We ran r²SCAN on tetragonal KNa4CuO2Se in P4/mmm, tetragonal (+3% [001] uniaxial strain) and found that its V/N is 21.1 Å^3/atom.
We ran SCAN on rutile tin(IV) oxide in P42/mnm, tetragonal and found that its V/N is 12.1 Å^3/atom. When it is measured, the volume is 11.91 Å³/atom (diffraction).
When tetragonal Tl2PtIBr5 in I4mm, tetragonal is calculated with SevenNet-0 (machine-learned potential), the V/N is 34.2 Å^3/atom.
When tetragonal InAl4Sb5 in I-4m2, tetragonal is calculated with HSE06, the V/N is 30.4 Å^3/atom.
When tetragonal Mg3Zn2Se5 in I-4m2, tetragonal is calculated with SCAN, the V/N is 24.6 Å^3/atom.
We ran optPBE-vdW on tetragonal Mo2PtRh in I4/mmm, tetragonal and found that its V/N is 15.2 Å^3/atom.
We ran HSE06 on trigonal Zn3Ga2 in P-3m1, trigonal and found that its V/N is 18.2 Å^3/atom.
When cubic CdRuNiPb in F-43m, cubic is calculated with PBEsol, the V/N is 16.2 Å^3/atom.